DFT results

Compound, Space group, System, Theory, Remark, Result, experimental value
Ni4ZnGaN2, P-6m2, -, GGA-PBEsol, -, bulk modulus K 171 GPa, -
Na2AgP, "Cmcm, orthorhombic", -, DFT-LDA, -, calculated minimum direct band gap 0.604 eV, -
36H-carborundum, -, +4.5% uniaxial strain along [0001], HSE, -, cell parameter a 3.064 angstrom; lattice constant c 94.54 angstrom; ρ 3.119 g/cc; mean NN distance 1.892 angstrom; minimum first-shell distance around Si 1.891 angstrom; first-shell Si bond distance (max.) 1.960 angstrom, "SiC (6H, P63mc): density 3.22 g/cm³ (ceramic, commercial pressure-densified, proprietary additives); unstrained SiC (P3m1): a = 3.078, c = 90.65 Å (diffraction)"
enstatite (magnesium metasilicate), -, +1.5% shear strain between [010] and [001], HSE, -, calculated minimum direct band gap 6.680 eV, "unstrained MgSiO3 (enstatite, Pbca): band gap 8.8 eV (300 K, normal-incidence specular reflectance)"
C40 CrSi2, P6222, "+1% uniaxial strain along [0001], other dimensions held", HSE, -, calculated minimum direct band gap 1.484 eV, unstrained CrSi2 (P6222): smallest direct gap 0.67 eV (optical absorption)
elemental bromine, "I4/m, tetragonal", -, r2SCAN+D3(BJ), -, atomic volume 35.4 Å³/atom, "Br (Cmce): volume 33.99 Å³/atom (250 K, diffraction)"
BaPdIrSi2, I-4m2, -, PET-OMat-S (machine-learned potential), -, bulk modulus K 59 GPa, -
Ge3S5Te, "P3m1, trigonal", -, TM, doubtful: it includes the strain energy of another functional's geometry, ΔHf -0.28 eV/atom, -
silver difluoride, "Cmce, orthorhombic", -, r2SCAN+D3(BJ), -, ρ 5.840 g/cc; mean NN distance 2.082 angstrom; cell parameter a 5.682 angstrom; b 5.621 angstrom; lattice constant c 5.193 angstrom; Ag-site bond length averaged over the 4 nearest neighbours 2.082 angstrom, AgF2 (Pbca): density 5.942 g/cm³ (293 K)
SrCuGe3, I4mm, -, GGA-PBEsol, -, DOS within ~0.2 eV of EF 0.233 states/eV per atom, -
C10H6Ga2F4N4, "C2/m, monoclinic", -1.5% uniaxial strain along [001], rVV10, doubtful, CBM effective mass 2.58 m_e, -
PbO2, I41/amd, -, HSE, -, cell parameter a 4.200 angstrom; lattice constant c 10.69 angstrom; ρ 8.428 g/cc; mean NN distance 2.153 angstrom, "PbO2 (plattnerite (rutile type), P42/mnm): density 9.42 g/cm³"
Ba3V2O6, "I4/mmm, tetragonal", -, r²SCAN, -, atomic volume 15.3 Å³/atom, -
CuC2N3, Pnma, -, GGA-PBEsol, -, ΔHf 0.33 eV/atom, -
Cu2CdSnTe4, "I-42m, tetragonal", +1% uniaxial strain along [110], CHGNet 0.3.0 (machine-learned potential), -, E(ε) − E(0) 0.065 meV per atom; uniaxial tensile stress (negative in compression) 0.094 GPa, -
rubidium trichloromanganate, "P4/mbm, tetragonal", spins 120° spiral, LDA+U, -, net magnetic moment μ 0.00 μ_B/atom, -
W2SnS6, "P3m1, trigonal", -, rev-vdW-DF2, -, ΔHf -0.62 eV/atom, -
Rb5RhTeO2, "P4/mmm, tetragonal", -, DD-r2SCANH, -, net magnetic moment μ 0.22 μ_B/atom, -
Heusler Co2MnGa, "Fm-3m, cubic", -0.8% uniaxial strain along [110], PBEsol+SOC, -, net magnetic moment μ 1.02 μ_B/atom, unstrained Co2MnGa (Fm-3m): saturation moment per atom 1.02 μB
IrAg7, "Fm-3m, cubic", at 3 GPa, LDA (VWN), -, calculated band-gap energy 0.00 eV, -
Nb7Si, I4/mmm, -, AM05, -, DOS within ~0.2 eV of EF 1.050 states/eV per atom, -
Mg3Y4Co2, "P2/m, monoclinic", -, SevenNet-0 (machine-learned potential), -, ΔHf -0.18 eV/atom, -
C10H5ClO3, "P-1, triclinic", -, HSE06+D3, -, calculated minimum direct band gap 4.056 eV, -
cubic ScPb2TaO6, "Fm-3m, cubic", -, BEEF-vdW, -, calculated band-gap energy 2.69 eV, -
VPtS3Se, "Pm, monoclinic", on the lattice of SnPtS3Se, PBEsol+DMFT, "doubtful: the cells may differ in a second way, such as a distortion that only some of them made, so their differences needn't come from the stated change", calculated band-gap energy 0.00 eV, -
U4B3C5, "Pmm2, orthorhombic", -, PET-MAD-S 1.6 (machine-learned potential), -, atomic volume 11.4 Å³/atom, -
YAgSe2, "C2/m, monoclinic", +3% biaxial strain in the (100) plane, r²SCAN, -, atomic volume 27.2 Å³/atom, -
Y2AuCd, Fm-3m, -, rev-vdW-DF2, -, ΔHf -0.61 eV/atom, -
Mg2HgZnSe3S, Cm, at 3 GPa, GGA-PBEsol, -, directionally averaged hole effective mass (harmonic mean) 0.320 m_e, -
VTa3C3Si, "R3m, rhombohedral", on the lattice of ZrTa3C3Si, r²SCAN, -, DOS within ~0.2 eV of EF 0.573 states/eV per atom, -
MgPb3Se2Te2, "Cmmm, orthorhombic", -, GGA-PBEsol, -, calculated minimum direct band gap 0.192 eV, -
Al2Sc3Ga2N7, I4mm, -, MS0, -, calculated minimum direct band gap 0.903 eV, -